compound; symmetry; system; theory; remark; result; measured
AlPbTe3; P-31m, trigonal; -; rev-vdW-DF2; -; lowest ω_opt(Γ) (< 0 if imaginary) -33.83 cm^-1; -
tetragonal YC2; -; -; CHGNet 0.3.0 (machine-learned potential); without LO-TO splitting; ω_max(Γ) 1598 cm^-1; -
Zr2Ge; I4/mcm, tetragonal; -; BEEF-vdW; -; "C33 225.6 GPa; C44 103.0 GPa; VRH Poisson's ratio 0.215; polycrystalline longitudinal sound velocity 5.790 km/s; transverse elastic wave velocity in the polycrystal 3.489 km/s; Debye temperature Θ_D from the average sound velocity 421.9 K"; -
RaSrBr4; R-3m; -; r2SCAN+D4; -; cell volume per atom 37.0 Å^3/atom; -
Cd4SO3; P-43m, cubic; -; DFT (r2SCAN); -; "κ_l,avg (300 K) 6.702 W/m-K; directionally averaged lattice thermal conductivity at 300 K without isotope scattering 6.850 W/m-K"; -
In4Ga2As3Sb3; P3m1, trigonal; +0.5% axial strain in the [1-100] direction; DFT-PBEsol; -; lowest ω_opt(Γ) (< 0 if imaginary) 23.81 cm^-1; -
Al2Se5; I4/m, tetragonal; +1% axial strain in the [100] direction; SOGGA11-X; -; calculated lowest direct band-gap energy E_dir 4.069 eV; -
Zn2TiSe2S2; Fmm2, orthorhombic; -; HISS; -; calculated band gap 2.31 eV; -
HfSnSe2Te2; C2/m, monoclinic; -1% isotropic strain within the (100) plane; HSE06+D3(BJ); -; cell volume per atom 27.0 Å^3/atom; -
cubic BaZrO3; Pm-3m, cubic; +1% axial strain in the [001] direction; B3PW91; -; calculated band gap 4.85 eV; unstrained BaZrO3 (cubic perovskite, Pm-3m): band gap 5.3 eV
InGa3AlN5; R3m, rhombohedral; +0.8% isotropic strain within the (0001) plane; hybrid DFT (HSE06); -; calculated band gap 1.97 eV; -
KScMnCl6; P312, trigonal; -; TASK; -; magnetic moment per atom 0.56 Bohr magnetons per atom; -
Al2B3P4N; R3m; -; DFT-PBEsol; -; average DOS within approximately ±0.2 eV of the Fermi level 0.154 states/eV per atom; -
In2TeSe; Cm; -; optB88-vdW; doubtful: it relaxed to a cell whose proportions differ from the given one's by over 8%; lowest ω_opt(Γ) (< 0 if imaginary) 49.36 cm^-1; -
Bi2VSbO8; I-4, tetragonal; -; DFT-PBEsol; doubtful: the cell and its end members may not have kept one structure; ΔE_mix vs. I41/a BiVO4 and I41/a BiSbO4 15.2 meV per atom; -
V2Ni; Fmmm; +2% biaxial strain in the (010) plane, other dimensions held; DFT (LDA); -; "average DOS within approximately ±0.2 eV of the Fermi level 1.064 states/eV per atom; mean carrier speed at the Fermi energy 3.197 10⁵ m/s; strain energy E_s 14.96 meV per atom; average in-plane normal stress (+ tensile, − compressive) 9.625 GPa"; -
MgGeZn2S4; Pmm2, orthorhombic; -; r2SCAN+rVV10; doubtful; average electron effective mass 0.46 m_e; -
MgAgInSi; Cm, monoclinic; -; OFR2; -; cell volume per atom 20.3 Å^3/atom; -
Zr3TiTe8; R-3m, rhombohedral; -; rVV10; -; bulk modulus B 28 GPa; -
Na2HgSe2; I4/mmm, tetragonal; +1.6% isotropic strain within the (001) plane; PET-OMat-S (machine-learned potential); -; "strain energy E_s 2.022 meV per atom; average in-plane normal stress (+ tensile, − compressive) 0.643 GPa"; -
La3RuZn2; P4/mmm; -; rev-vdW-DF2; -; lowest ω_opt(Γ) (< 0 if imaginary) 43.77 cm^-1; -
Ba2SrCu3O6; C2/m, monoclinic; -; MACE-MPA-0 (machine-learned potential); -; bulk modulus B 100 GPa; -
MgCuInSn; P3m1, trigonal; -; r2SCAN+SOC; -; calculated band gap 0.00 eV; -
WC-type NbN; P-6m2, hexagonal; -3% axial strain in the [11-20] direction; HSEsol; -; cell volume per atom 10.3 Å^3/atom; unstrained NbN (P-6m2): volume 10.44 Å³/atom (diffraction)
CuAlI4; I-4, tetragonal; -; DFT-PBEsol; without LO-TO splitting; ω_max(Γ) 322 cm^-1; -
InAlP2; P-4m2; -; ωB97X; -; calculated band gap 6.64 eV; In0.5Al0.5P (zincblende random alloy, F-43m): smallest direct gap 2.6 eV (film, low-temperature optical absorption)
MgTiCuZn; F-43m, cubic; -; DFT-PBEsol; -; "average DOS within approximately ±0.2 eV of the Fermi level 0.521 states/eV per atom; mean carrier speed at the Fermi energy 4.279 10⁵ m/s; Voigt–Reuss–Hill shear modulus 56.36 GPa; modulus of elasticity (Hill average) 143.0 GPa; C11 140.9 GPa; C12 84.20 GPa"; -
La3SnO; Imm2, orthorhombic; -; DFT-PBEsol; -; cell volume per atom 26.9 Å^3/atom; -
CaPtSiGe2; I4mm, tetragonal; biaxially strained by +2.4% in the (110) plane, cell otherwise fixed; WC; -; average DOS within approximately ±0.2 eV of the Fermi level 0.341 states/eV per atom; -
Bi2SSeTe; P21/m; -; evGW0@r2SCAN; -; calculated lowest direct band-gap energy E_dir 0.994 eV; -
CrTiCN; R3m, rhombohedral; 7.5 GPa; DFT (r2SCAN); -; "average DOS within approximately ±0.2 eV of the Fermi level 0.375 states/eV per atom; mean carrier speed at the Fermi energy 3.772 10⁵ m/s; spin polarisation near the Fermi level 51.10 %; maximum local spin moment 2.277 μB"; -
anti-CdI2-type Ti2O; -; strained +3% in shear between [11-20] and [1-100]; GFN1-xTB (tight binding); -; lowest ω_opt(Γ) (< 0 if imaginary) 155.2 cm^-1; -